DFT results

Compound, Symmetry, Case, Method, Remark, Result, experiment
half-Heusler CoTiSb, -, +1.2% (111) biaxial strain, GGA-PBE, without LO-TO splitting, highest phonon wavenumber at q = 0 (without LO–TO splitting) 250 cm^-1, "unstrained CoTiSb (half-Heusler, F-43m): highest zone-centre phonon = 264 cm⁻¹ (300 K, Raman spectroscopy)"
TiCrAgS₄, "P2/m, No. 10", -, PET-OMat-S (machine-learned potential), -, atomic volume 19.2 Å³ per atom, -
FeMnBi₂O₆, "R3, No. 146", +3% (0001) biaxial strain, DFT-LDA, -, density of states within about 0.2 eV of the Fermi energy 0.415 states/eV per atom; spin polarization near the Fermi level -97.02 %; largest on-site spin moment 3.506 μB, -
InGaSb2, P3m1, -, GGA-PBE, -, formation energy -0.13 eV per atom, -
Sc3InN4, R-3m, -, PET-OMat-S (machine-learned potential), -, atomic volume 11.9 Å³ per atom, -
NaCl-type SrTe, -, -2.4% axial strain in the [001] direction, GGA-PBE, -, atomic volume 37.3 Å³ per atom, -
Be₃CdF₈, "C2/m, No. 12", -, HSE06@PBE, -, calculated minimum direct band gap 7.676 eV, -
Zr₂SrBaO₆, "Fm3̄m, No. 225", +1.6% (111) biaxial strain, GGA-PBEsol, -, atomic volume 14.7 Å³ per atom, -
TaSbO₅, "I4mm, No. 107", -, GGA-PBEsol, -, calculated electronic band gap 1.81 eV, -
orthorhombic PbBaO₃, -, -1.5% axial strain along [100] at fixed cross-section, HSE06@PBE, -, calculated minimum direct band gap 0.515 eV, -
Pb10S9Se, C2/m, "+4.5% uniaxial strain along [001], other dimensions held", r2SCAN meta-GGA, "doubtful: the cells may differ in a second way, such as a distortion that only some of them made, so their differences needn't come from the stated change", average distance from each atom to its closest neighbor 2.922 Å; minimum distance from S to its nearest neighbors 2.895 Å; maximum distance from S to its first-shell neighbors 3.247 Å, -
SnCr₂V, "Fm3̄m, No. 225", -, WC, doubtful, density of states within about 0.2 eV of the Fermi energy 0.401 states/eV per atom; Fermi velocity averaged over the Fermi surface 1.790 10⁵ m/s; spin polarization near the Fermi level -75.82 %; largest on-site spin moment 1.814 μB, -